Computed values

DFT-PBEsol run on LiRuAl2(210) (space group Fm-3m) finished: surface formation energy = 1.83 J/m2
r2SCAN+U+rVV10 run on NiMoO4 (space group R-3) finished: highest magnetic moment on any atom = 1.68 μ_B, μ_0M_s = 0.00 T, lowest energy among non-FM spin configurations, referenced to FM = -26.3 meV per magnetic atom; vs experiment: NiMoO4 (C2/m): ordered moment = 1.45 μB (for Ni, 1.5 K, neutron powder diffraction)
r2SCAN+rVV10 run on K3TaTe4 (space group Pmn21), species: Te finished: reaction energy for loss of solid Te = 0.85 eV per Te atom, weight loss as tellurium in the first decomposition step = 39.4 %
DFT-r2SCAN run on MnFeNi4Rh2 (space group I4/mmm) finished: mean atomic volume = 12.0 A^3/atom
DFT-r2SCAN run on Y2AlSi2 (space group P4/mbm) finished: shear modulus of elasticity = 68 GPa, Young modulus = 165 GPa
DFT-HSE06 run on KNa11Rh6F36 (space group P321) finished: mean atomic volume = 13.7 A^3/atom
DFT-r2SCAN run on CsSc3Te4 (space group P-3m1) finished: net magnetization = 0.00 μB per atom
r2SCAN+rVV10 run on AsTe(100) (space group Fm-3m) finished: surface formation energy = 0.38 J/m2
HSEsol run on NaMgZnBeScSe5 (space group Pm) finished: mean atomic volume = 21.0 A^3/atom
DFT-r2SCAN run on beta-HgS (space group F-43m) finished: mean atomic volume = 26.0 A^3/atom; vs experiment: volume = 25.05 Å³/atom (diffraction)
DFT-HSE06 run on InGa2O3N (space group C2/m) finished: computed bandgap = 2.78 eV
DFT-r2SCAN run on NiRu3Os6Cu6Zn2H2 (space group P3m1) finished: ΔEf = 0.02 eV atom⁻¹
DFT-HSE06 run on La2TiO5 (space group P21/c) finished: mean atomic volume = 12.9 A^3/atom; vs experiment: La2TiO5 (Pnma): volume = 15.46 Å³/atom (293 K, diffraction)
DFT-r2SCAN run on Ni2Pd4GaSi5 (space group Pmc21) finished: ΔEf = -0.50 eV atom⁻¹
DFT-r2SCAN run on CsTi4AsO2Te2 (space group P4/mmm) (remark: the magnetic order is undecided) finished: net magnetization = 0.00 μB per atom
DFT-HSE06 run on Ba4TaN4 (space group P-1) finished: computed minimum direct energy gap = 0.72 eV, computed energy gap including spin-orbit interaction = 0.55 eV
r2SCAN+rVV10 run on ThSbF (space group P-6m2) finished: ΔEf = -2.48 eV atom⁻¹
DFT-r2SCAN run on ScZr2TlB5 (space group R-3m) finished: net magnetization = 0.00 μB per atom
DFT-r2SCAN run on Sc6ThHf7N14(3-1-24) (space group R-3) finished: surface formation energy = 1.51 J/m2
r2SCAN+rVV10 run on Hg4Cd30Te (space group P3) finished: D_calc = 9.03 g cm⁻³
DD-r2SCANH with spin-orbit coupling run on CsAgZrS3 (space group Cmcm) finished: offset of the lowest direct gap above the band gap computed with DD-r²SCANH = 0.00 eV
DFT-r2SCAN run on InTiTaO6 (space group P312) finished: ΔEf = -2.82 eV atom⁻¹
DFT-PBEsol run on Hf2ReZn(210) (space group Fm-3m) finished: WF = 4.03 eV
r2SCAN+rVV10 run on NaInMo2O8 (space group I-4) finished: mean atomic volume = 11.7 A^3/atom; vs experiment: NaInMo2O8 (P-1): volume = 15.82 Å³/atom (diffraction)
DFT-r2SCAN run on TlAl2S3 (space group P-3m1) finished: mean atomic volume = 23.2 A^3/atom
DFT-r2SCAN run on Y3BiO6 (space group Ia-3) finished: D_calc = 6.14 g cm⁻³, formation energy ΔEcp relative to the most competing phases = 40 meV per atom, cohesive energy (E_coh) = 6.36 eV atom⁻¹
DFT (LDA) run on YHf3N2 (space group P63/mmc) finished: K0 = 166 GPa
DFT-r2SCAN run on Rh2FeGa (space group P4/mmm) finished: K0 = 218 GPa
r2SCAN+rVV10 run on Ba6O (space group R-3) finished: ΔEf = -0.77 eV atom⁻¹
DFT-r2SCAN run on NbO(AsO4) (space group Pnma), neutral O vacancy finished: change in net spin moment caused by a single vacancy = 0.00 μ_B
r2SCAN+U+rVV10 run on Bi2CuO4 (space group P4/ncc) finished: K0 = 67 GPa
DFT-r2SCAN run on CaSc3SiAs (space group P4/nmm) (remark: the magnetic order is undecided) finished: net magnetization = 0.23 μB per atom